| Compound | Symmetry | Theory | Volume [Å³/atom] | measured |
|---|---|---|---|---|
| CrZr3Te8 | R-3m | r²SCAN+rVV10 | 30.8 | - |
| V₅Mo₄Pd | P4/mmm | r2SCAN | 14.4 | - |
| ScCo₂SiB | I4mm | r2SCAN | 11.6 | - |
| La5Ga3 | C2/m | r2SCAN | 30.6 | La5Ga3 (P4/ncc): volume 30.02 Å³/atom (diffraction) |
| BaZrCl₆ | C2/c | r²SCAN+rVV10 | 28.5 | - |
| Hg4InBr | P-1 | r2SCAN | 29.8 | - |
| TbPtAl | Pnma | r2SCAN | 19.6 | - |
| Sc₆CS₅ | C2/m | r2SCAN | 17.0 | - |
| Au₅Zn₂ | C2/c | r2SCAN | 16.6 | - |
| Y₂CrO₅ | Pnma | r²SCAN+U | 13.1 | - |
| Nb₂CoRu₅B₂ | P4/mbm | r2SCAN | 12.7 | - |
| Ba2Mg6Si3 | P-62m | r2SCAN | 26.0 | - |
| RbKTeO₄ | Ama2 | r2SCAN | 20.9 | - |
| Ba₂Mg₁₆Zn | R3m | r2SCAN | 26.1 | - |
| CaAg6Ga2 | P4/mmm | r2SCAN | 18.9 | - |
| Ho₄Ni₁₀Ga₂₁ | C2/m | r2SCAN | 15.0 | volume 15.07 Å³/atom (diffraction) |